Computed values

Q: What does PBEsol give for TiZrPb2O6 (space group Pmm2, #25) ((001) plane strained biaxially by +0.8%)?
A: The total energy per atom referenced to zero strain is 0.944 meV/atom and the average in-plane stress (tensile positive) is 1.548 GPa.

Q: What does PET-OMAD-S (machine-learned potential) give for anticotunnite Li2S?
A: The mean atomic volume is 14.0 Å^3/atom.
When Li2S (Fm-3m) is measured, the volume is 15.62 Å³/atom (diffraction).

Q: What does PBE give for CoRu2 (space group P-3m1, #164)?
A: The mean atomic volume is 13.0 Å^3/atom.

Q: What does rSCAN give for Cr2CN (space group P-6m2, #187) ((10-10) plane strained biaxially by +2.4%)?
A: The near-Fermi-level density of states (DOS, window half-width ≈ 0.2 eV) is 0.470 states/eV per atom.

Q: What does PBEsol give for GaInLa (space group P-6m2, #187) ((10-10) plane strained biaxially by -1.5%)?
A: The near-Fermi-level density of states (DOS, window half-width ≈ 0.2 eV) is 0.576 states/eV per atom, the average Fermi velocity is 4.883 10⁵ m/s, the total energy per atom referenced to zero strain is 5.187 meV/atom and the average in-plane stress (tensile positive) is -2.024 GPa.

Q: What does PET-OMat-S (machine-learned potential) give for NbHf (space group Cmmm, #65)?
A: The ΔE_f is 0.12 eV atom⁻¹.

Q: What does PET-MAD-S 1.6 (machine-learned potential) give for α-quartz SiO2 (space group P3_221, #154) (+2% [11-20] uniaxial strain)?
A: The total energy per atom referenced to zero strain is 1.263 meV/atom and the uniaxial stress (+ tensile, − compressive) is 1.617 GPa.

Task: estimate the PBEsol result for SiGe (space group R-3m, #166) ((0001) plane strained biaxially by -1%) (remark: without LO-TO splitting).
Answer: highest Γ-point phonon frequency 471 1/cm
When Si0.5Ge0.5 (diamond-type random alloy, Fd-3m) is measured, the highest zone-centre phonon is 490 cm⁻¹ (film, 300 K, Raman scattering).